Simulation summary

monoclinic K3NdV2O8 (potassium neodymium vanadium oxide) (P21/m, monoclinic), (001) facet, terminated by O (out of KVO2) over KVO (out of KVO2) and 2 O, from the bulk band edges by r2SCAN meta-GGA (remark: 4f levels left out) → ionisation energy 7.25 eV
triclinic Fe2O7P2(010) surface (P-1, triclinic), terminated by 2 O over Fe, from the bulk band edges by r2SCAN+U → ionisation energy 5.66 eV
monoclinic K2NaTlO3 (potassium sodium thallium oxide) (P21/c, monoclinic), (001) facet, terminated by 2 O over NaTl, from the bulk band edges by HSE06 hybrid DFT → ionisation energy 5.35 eV
β-FeP4(010) surface, terminated by FeP2 over 2 P, from the bulk band edges by HSE06 hybrid DFT → ionisation energy 5.67 eV
cubic Cs2IrCl6 (cesium iridium chloride) (Fm-3m, cubic), (111) facet, terminated by Cs over 3 Cl, from the bulk band edges by r2SCAN+rVV10 → ionisation energy 5.83 eV
Rb2Pb4O7 (P-1), (010) surface, ending in Rb2PbO2 over O, from the bulk band edges by HSE06 hybrid DFT → ionisation energy 4.83 eV
orthorhombic SSe2Y2(101) surface (Immm, orthorhombic), terminated by YSe over S, from the bulk band edges by HSE06 hybrid DFT → ionisation energy 4.91 eV
α-PbO2-type SnO2 (Pbcn), (110) surface, ending in O over Sn, from the bulk band edges by HSE06 hybrid DFT → ionisation energy 8.83 eV [experiment: SnO2 (rutile, P42/mnm): ionisation energy = 8.5 eV]
tetragonal GeP4SiZn2(001) surface (I-4, tetragonal), terminated by half a layer of P over ZnGe, from the bulk band edges by r2SCAN meta-GGA → ionisation energy 5.67 eV
cubic CaF2(110) surface, terminated by half a layer of CaF2 over CaF2, from the bulk band edges by r2SCAN meta-GGA → ionisation energy 7.83 eV [experiment: CaF2 (Fm-3m): ionisation energy = 11.96 eV (printed as work function, Fermi energy plus half the gap)]
monoclinic Ag5BiO4 (silver bismuth oxide) (P21/c, monoclinic), (10-1) facet, terminated by half a layer of Ag over O, O, Ag2Bi, Ag2O4, Ag2Bi, O, O, 4 Ag and O, from the bulk band edges by r2SCAN meta-GGA → ionisation energy 5.20 eV
BaNd2CoS5 (I4/mcm), (001) surface, ending in half a plane of S over BaCo, from the bulk band edges by r2SCAN meta-GGA (remark: 4f levels left out) → ionisation energy 6.06 eV